ReVSe2S2, nanosheet, uniaxially strained in-plane by -1%, normal to a shortest lattice vector
functional: PW91
remark: doubtful
ionization potential (IP): 5.30 eV

germanium(II) selenide (GeSe), nanosheet, in-plane εxx = εyy = +1.5%
functional: DFT (LDA)
theoretical min. direct gap: 0.952 eV

orthorhombic GeZr3O8 [C222]
functional: DFT-PBE
remark: doubtful
directionally averaged hole effective mass (harmonic mean): 4.665 mₑ

nitratine (nitrate of soda) [R-3c]
functional: DFT (LDA)
remark: doubtful
directionally averaged hole effective mass (harmonic mean): 6.580 mₑ

hexagonal Al5Co2 [P6_3/mmc], biaxial ε∥ = +3%, (0001) plane
functional: DFT-PBEsol
density of electronic states g(E) within roughly 0.4 eV on either side of the Fermi level: 0.328 states/eV per atom
E_strain: 21.49 meV per atom
average in-plane normal stress (+ tensile, − compressive): 8.114 GPa

orthorhombic lanthanum orthotantalate
functional: PW91
theoretical band gap: 3.32 eV

CuAu-ordered InGaSb2 [P-4m2]
functional: DFT-PBE
lowest zone-centre optic mode frequency (negative when imaginary): 43.47 cm⁻¹

hexagonal TaVSe4 [P-6m2]
functional: DFT-PBE
theoretical band gap: 0.00 eV

orthorhombic W5Ti2 [Fmmm], +1% uniaxial strain parallel to [100]
functional: DFT-r2SCAN
density of electronic states g(E) within roughly 0.2 eV on either side of the Fermi level: 0.790 states/eV per atom

Li6SiWTe8 [P-42m]
functional: DFT-PBE
cell volume per atom: 36.5 Å^3/atom

LaScAl2O6 [R32]
functional: DFT-r2SCAN
directionally averaged hole effective mass (harmonic mean): 1.026 mₑ

Ba3SrNb2O9 [P63/mmc], at 2 GPa
functional: DFT-PBE
volume change: -2.319 %

Sn5ZnO6 [Pmm2]
functional: SevenNet-0 (machine-learned potential)
remark: doubtful: it includes the strain energy of another functional's geometry
ΔEf: -1.27 eV atom⁻¹

TiTaNbN3 [Imm2], +1% uniaxial strain along [010]
functional: DFT-r2SCAN
longest center-to-vertex distance in the Ti coordination polyhedron: 2.200 Å
strain averaged over the two transverse directions: -0.210 %

tetragonal ordered Zr0.5Ti0.5N [P4/mmm]
functional: WC
remark: doubtful: it includes the strain energy of another functional's geometry
ΔEf: -1.86 eV atom⁻¹

orthorhombic tridymite (silicon(IV) oxide) [C222_1]
functional: MACE-MPA-0 (machine-learned potential)
cell volume per atom: 15.8 Å^3/atom
experiment: volume 15.08 Å³/atom (diffraction)

A15 Nb3Sb, biaxial ε∥ = -0.8%, (001) plane
functional: DFT-PBEsol
remark: doubtful
density of electronic states g(E) within roughly 0.2 eV on either side of the Fermi level: 0.476 states/eV per atom

trigonal Ga2InN3 [P3m1]
functional: GW (G₀W₀@PBE)
theoretical band gap: 0.95 eV

tetragonal NbZr2HfO8 [P-4m2], biaxial ε∥ = -1.5%, (110) plane
functional: DFT-PBEsol
E_strain: 7.019 meV per atom
average in-plane normal stress (+ tensile, − compressive): -6.839 GPa

cubic perovskite caesium magnesium fluoride
functional: DFT-PBEsol
remark: doubtful
directionally averaged hole effective mass (harmonic mean): 1.248 mₑ

Cs2AgYCl6 [Fm-3m], -2% biaxial strain in the (001) plane
functional: DFT-PBEsol
ρ: 3.880 g/cm³
mean nearest-neighbour distance: 2.806 Å
distance from chlorine to the closest atom in its first coordination shell: 2.583 Å
longest center-to-vertex distance in the Cl coordination polyhedron: 2.779 Å
(001) out-of-plane strain: 2.032 %

orthorhombic Sn2AlPtLa2 [Imm2], biaxial ε∥ = +2.4%, (001) plane
functional: DFT-r2SCAN
density of electronic states g(E) within roughly 0.2 eV on either side of the Fermi level: 0.612 states/eV per atom

orthorhombic GaTlPAs [Pmm2], +1% uniaxial strain parallel to [001]
functional: DFT (LDA)
cell volume per atom: 24.3 Å^3/atom

hexagonal niobium(III) nitride (NbN) [P-62m]
functional: DFT-PBE
ΔEf: -1.18 eV atom⁻¹
experiment: NbN (phase not stated): formation enthalpy -236.4 kJ/mol (298.15 K)

trigonal LaCaNaI6 [P312]
functional: DFT-PBE
bulk modulus K: 16 GPa

B2 RuTi [Pm-3m]
functional: DFT-PBE
density of electronic states g(E) within roughly 0.2 eV on either side of the Fermi level: 0.257 states/eV per atom
Fermi velocity averaged over the Fermi surface: 7.063 10⁵ m/s
unscreened plasma energy averaged over polarisation directions: 4.747 eV
orientationally averaged ρλ figure of merit: 15.35 10⁻¹⁶ Ω m²

trigonal Ga3P2Sb [P3m1], same cell size and shape as In3P2Sb
functional: DFT-PBEsol
modulus of rigidity (Hill average): 27.23 GPa
Hill Young's modulus EH: 55.72 GPa
elastic stiffness coefficient c11: 56.45 GPa
elastic stiffness coefficient c12: 4.46 GPa
elastic stiffness coefficient c13: -1.20 GPa
elastic stiffness coefficient c33: 58.31 GPa

LaAgOS [P3m1], at 1 GPa
functional: PET-OMAD-S+D3(BJ) (machine-learned potential)
cell volume per atom: 20.5 Å^3/atom
experiment: LaAgOS (P4/nmm) at ambient pressure: volume 18.53 Å³/atom (diffraction)

MgZnO2 [Pmn21], -1% uniaxial strain along [010]
functional: DFT-PBE
remark: without LO-TO splitting
maximum zone-center phonon frequency (no LO-TO splitting): 533 cm⁻¹

orthorhombic NbTa2C3 [Immm], -1.2% uniaxial strain parallel to [100]
functional: DFT-PBEsol
density of electronic states g(E) within roughly 0.2 eV on either side of the Fermi level: 0.311 states/eV per atom
E_strain: 2.584 meV per atom
uniaxial stress σ (positive in tension): -6.269 GPa

ScBN2 [Pmm2]
functional: DFT (LDA)
remark: doubtful: the gap is so narrow that the bands may be inverted
effective mass of electrons: 0.52 mₑ

GaScO3 [C2/m]
functional: SevenNet-0+D3(BJ) (machine-learned potential)
bulk modulus K: 142 GPa